Calculated properties

| Formula | Symmetry | Case | Functional | Volume [Å³ per atom] | measured |
|---|---|---|---|---|---|
| Mg3Se2Te | P3m1 | - | PET-OMat-S (machine-learned potential) | 29.3 | - |
| PtPdSi2 | P21/m | - | PET-OMat-S (machine-learned potential) | 15.2 | - |
| IrPt | R-3m | +1.5% biaxial strain in the (10-10) plane | r2SCAN | 15.0 | - |
| ordered GeS0.5Se0.5 | R-3m | P = 2 GPa | PBE | 20.6 | - |
| KYCo2O6 | P4/mmm | - | PBEsol | 10.4 | - |
| NiAsSe | P213 | - | SevenNet-l3i5 (machine-learned potential) | 16.8 | volume 16.66 Å³/atom (diffraction) |
| Au10SnBi | C2 | uniaxial strain ∥ [100]: +0.8% | MACE-MPA-0 (machine-learned potential) | 19.5 | - |
| Gd2PdGa12 | P4/nbm | - | PBE+U | 19.5 | - |